Zn2BaAs2 (space group P-3m1, no. 164), +2% biaxial strain in (0001), no Poisson relaxation / DFT (r2SCAN) / mean distance to the nearest neighbour 2.732 Å / shortest distance from Zn to its first shell of neighbours 2.584 Å / longest distance from Zn to its first shell of neighbours 2.613 Å
Au4Hf (space group I4/mmm, no. 139), with the lattice vectors of NbAu4 / PBEsol+SOC / density of states within about 0.2 eV of the Fermi level 0.545 states/eV per atom
MgAg4As2 (space group R-3m) / MS-PBEl (remark: doubtful: it includes the strain energy of another functional's geometry) / formation energy -0.08 eV per atom
C10H10O4Te2 (space group P-1, no. 2) / r²SCAN+D3(BJ) / volume 11.2 Å³ per atom
Si2H2Cl4 (space group P2_1/c, no. 14), +1% [001] uniaxial strain / HSE06+BSE / binding energy of the lowest direct exciton 1.721 eV / energy of the lowest bright exciton 4.123 eV / refractive index at 589 nm with excitons 1.831
SnAlSb (space group P-3m1, no. 164), with the lattice vectors of AlGeSb / BLYP / theoretical smallest direct gap 0.478 eV
KBr3 (space group R-3m, no. 166) / DFT-PBEsol / elastic constant C11 8.46 GPa / elastic constant C12 7.82 GPa / elastic constant C13 8.64 GPa / elastic constant C33 22.00 GPa / elastic constant C44 0.30 GPa
ZnSnPb2Te4 (space group P4/mmm, no. 123), at p = 2 GPa / DFT-PBEsol / volume 29.1 Å³ per atom
ordered Cd0.2Hg0.6Zn0.2Te (space group R3m, no. 160) / SOGGA11 / volume 37.1 Å³ per atom
anatase (TiO2), -3% biaxial strain parallel to (001) / DFT-PBEsol / volume 11.2 Å³ per atom [observed: unstrained TiO2 (I41/amd): volume 11.36 Å³/atom (diffraction)]
VTi2S2Se4 (space group P3m1, no. 156) / HSE06+D3(BJ) (remark: doubtful: it includes the strain energy of another functional's geometry) / formation energy -1.07 eV per atom
Cu3Au-type Ni3Pt, ferromagnetic / OFR2 / formation energy -0.07 eV per atom
RhTa (space group P4/nmm, no. 129) / rSCAN / theoretical band gap 0.00 eV [observed: RhTa (phase not stated): band gap 0 eV (a metal, no gap)]
Sn3Bi4O12 (space group I4/mmm, no. 139), with the lattice vectors of Bi4Ti3O12 / HSE06+D3(BJ) / theoretical smallest direct gap 3.456 eV
Ni2In-type MnFeGe (space group P63/mmc), +3% uniaxial strain along [1-100] / PBEsol+DMFT / largest lasting moment of a d shell in the paramagnet 3.100 μB / largest instantaneous moment of a d shell 3.353 μB
Ir3SmB (space group Pm-3m, no. 221), +0.75% biaxial strain parallel to (001) / DFT-PBEsol / net magnetic moment 1.01 μB per atom
MnCo2Al (space group Fm-3m), +1.6% biaxial strain in the (110) plane, other dimensions held / DFT-PBEsol / density of states within about 0.2 eV of the Fermi level 0.563 states/eV per atom / mean Fermi velocity 1.518 10⁵ m/s / largest spin moment on one atom 2.656 μB / energy relative to the unstrained cell 8.722 meV/atom / mean in-plane stress, positive in tension 7.566 GPa
ordered InP0.25As0.25Sb0.5 (space group Pmm2, no. 25) / vdW-DF2 / theoretical band gap 0.00 eV
Cs4In4As3P (space group P1) / MS1 (remark: doubtful: it includes the strain energy of another functional's geometry) / formation energy -0.44 eV per atom
C16H11ClO (space group P1, no. 1), +1.5% [010] uniaxial strain / r²SCAN+D3(BJ) / lattice constant a 3.815 Å / lattice constant b 6.527 Å / lattice constant c 12.02 Å / density 1.468 g/cm³ / mean distance to the nearest neighbour 1.168 Å / shortest distance from O to its first shell of neighbours 1.226 Å [observed: C16H11ClO (P1): a = 3.865, b = 6.523, c = 12.17 Å (single crystal, 100 K, single-crystal X-ray diffraction, on the paper's own axes)]
NbNaCs2OF5 (space group I4mm, no. 107), +1% [110] uniaxial strain / DFT (r2SCAN) / volume 17.5 Å³ per atom
Cu2AuBa (space group R-3m, no. 166) / DFT-PBEsol / elastic Debye temperature 168.8 K
Mo2NbSnS8 (space group Amm2), -2.4% uniaxial strain along [001] / GFN1-xTB (tight binding) / density of states within about 0.4 eV of the Fermi level 0.550 states/eV per atom
C7H3ClN2O2 (space group P-1), +1.6% uniaxial strain along [010] / rVV10 / volume 12.1 Å³ per atom [observed: unstrained C7H3ClN2O2 (P-1): volume 12.91 Å³/atom (294 K, diffraction)]